First-principles data

PET-OMAD-S (machine-learned potential) run on Ge4S3Se (R-3m), at 1.5 GPa finished: average volume per atom = 19 Å3/atom
GGA-PBE run on LaYTaNbO₈ (#3), biaxial ε_∥ = -0.75%, (001) plane finished: electron effective mass = 2.26 m_0
PET-OMAD-S (machine-learned potential) run on PtTe (#225) (remark: doubtful: it includes the strain energy of another functional's geometry) finished: ΔE_f = -0.1 eV atom⁻¹
HSE06@PBE run on KLiNb₂O₆ (#146) finished: calculated E_g = 6.0 eV
r²SCAN run on α-GeTe (R3m), at 6 GPa (remark: without LO-TO splitting) finished: maximum zone-center phonon frequency (no LO-TO splitting) = 135 cm⁻¹; vs experiment: GeTe (rhombohedral, R3m) at ambient pressure: highest zone-centre phonon 122 cm⁻¹ (A1 mode, Raman)
rSCAN run on wurtzite AlN (P63mc), +2.4% biaxial strain in the (11-20) plane finished: ΔE vs. the undeformed cell = 15.87 meV/atom, mean in-plane stress σ_∥ (positive = tensile) = 10.30 GPa
GGA-PBEsol run on FePt₂Ni₉ (#123), biaxial ε_∥ = +2%, (110) plane finished: electronic density of states near the Fermi level (within about 0.4 eV) = 1.291 states/eV per atom, spin polarization near the Fermi level = -51.90 %, highest spin moment of any atom = 2.859 μB, ΔE vs. the undeformed cell = 11.62 meV/atom, mean in-plane stress σ_∥ (positive = tensile) = 8.294 GPa
PBE+D3 run on rock-salt LiCl finished: ΔE_f = -2.0 eV atom⁻¹; vs experiment: formation enthalpy -409 kJ/mol, or -2.12 eV/atom (298 K, thermochemical tables)
vdW-DF-cx run on Pt4Tl2Bi3I3, sheet finished: calculated min. direct gap = 1.193 eV
GGA-PBE run on HfZrIrP (#6), constrained to the HfZrCoP lattice finished: electronic density of states near the Fermi level (within about 0.2 eV) = 0.642 states/eV per atom
PBE0@PBE run on ordered W₀.₇₅Mo₀.₂₅Se₂ (#25), biaxial ε_∥ = +1.5%, (010) plane finished: calculated E_g = 2.0 eV
r²SCAN run on SnSeTe, sheet, +2.4% biaxial strain in its plane (remark: doubtful) finished: ionisation energy = 5.6 eV
GGA-PBE run on HgPb₂ (#140), constrained to the RhPb₂ lattice finished: electronic density of states near the Fermi level (within about 0.2 eV) = 0.388 states/eV per atom
rigid-ion Morse (force field) run on Sn2GeSiO8 (I-4), +1.5% biaxial strain in the (100) plane, other dimensions held finished: ΔE vs. the undeformed cell = 4.287 meV/atom, mean in-plane stress σ_∥ (positive = tensile) = 4.267 GPa
GGA-PBE run on LaSbRu₂O₆ (#146) finished: average volume per atom = 12 Å3/atom
MACE-MPA-0 (machine-learned potential) run on ordered NiGe₀.₅Si₀.₅ (#26) finished: average volume per atom = 13 Å3/atom